Calculated properties

- YBiHf2O8 in P2: r2SCAN average volume per atom 13 Å^3/atom
- Hf4Ta2AlC5 in P63/mmc: r2SCAN average volume per atom 13 Å^3/atom
- Ta2Cr3Ge in P63/mmc, No. 194: r2SCAN average volume per atom 14 Å^3/atom
- ilmenite-type calcium metaplumbate: r2SCAN average volume per atom 14 Å^3/atom
- YIr2Si2 in P4/nmm: r2SCAN average volume per atom 17 Å^3/atom; vs experiment: volume 16.12 Å³/atom (293 K, diffraction)
- MgTaOs2 in Fm-3m, No. 225: r2SCAN average volume per atom 15 Å^3/atom
- MgVO2 in R-3m: r2SCAN average volume per atom 10 Å^3/atom
- InGa3O6 in P-1, No. 2: r2SCAN average volume per atom 11 Å^3/atom
- MgHf2N2 in P-3m1, No. 164: vdW-DF-cx average volume per atom 13 Å^3/atom
- ZnIn5Zr2O12 in R3, No. 146: r2SCAN average volume per atom 13 Å^3/atom
- Ti5Si3 (pentatitanium trisilicide) in P63/mcm, No. 193: r2SCAN average volume per atom 15 Å^3/atom; vs experiment: volume 15.57 Å³/atom (diffraction)
- Ni8Ga4N in P4/mmm, No. 123: r2SCAN average volume per atom 11 Å^3/atom
- TiNi6Si in Fm-3m, No. 225: r2SCAN average volume per atom 11 Å^3/atom
- KTaO3 (KTO) in R-3, No. 148: r2SCAN average volume per atom 15 Å^3/atom; vs experiment: KTaO3 (Pm-3m): volume 12.69 Å³/atom (298 K, diffraction)
- MgZn2-type CrBe2: PBEsol average volume per atom 9 Å^3/atom
- Mn2FeB2 in I-4m2, No. 119: r2SCAN average volume per atom 9 Å^3/atom
- LaRuSiF in P4/nmm, No. 129: r2SCAN average volume per atom 18 Å^3/atom
- CdIn3GeN5 in P21: r2SCAN average volume per atom 15 Å^3/atom
- Ta3C2 in R-3m, No. 166: r2SCAN average volume per atom 13 Å^3/atom
- Al28Ta3O45 in P321, No. 150: r2SCAN average volume per atom 9 Å^3/atom
- CoNi in Pbcm, No. 57: r2SCAN average volume per atom 11 Å^3/atom
- Ba7SrPb4Ti4O24 in R-3m, No. 166: r2SCAN average volume per atom 14 Å^3/atom
- Zr12O13 in C2, No. 5: r2SCAN average volume per atom 13 Å^3/atom
- NiRhBeSi in Pmmm, No. 47: r2SCAN average volume per atom 11 Å^3/atom
- ScZr8Bi in Cmmm, No. 65: r²SCAN+rVV10 average volume per atom 23 Å^3/atom
- Nb3N2 in P63/mmc, No. 194: r²SCAN+rVV10 average volume per atom 12 Å^3/atom
- Ca2HfGeO6 in P21/c, No. 14: r2SCAN average volume per atom 12 Å^3/atom
- Ta7Pb2C6 in P-3m1, No. 164: r2SCAN average volume per atom 14 Å^3/atom
- Al2CO (aluminum monoxycarbide) in Pna21, No. 33: r²SCAN+rVV10 average volume per atom 11 Å^3/atom
- SrThN2 in R-3m, No. 166: r2SCAN average volume per atom 18 Å^3/atom
- Ta5B6 in Cmmm, No. 65: r2SCAN average volume per atom 11 Å^3/atom; vs experiment: volume 10.61 Å³/atom (diffraction)
- ScAlO3 perovskite in Pnma: r2SCAN average volume per atom 9 Å^3/atom; vs experiment: volume 9.30 Å³/atom (diffraction)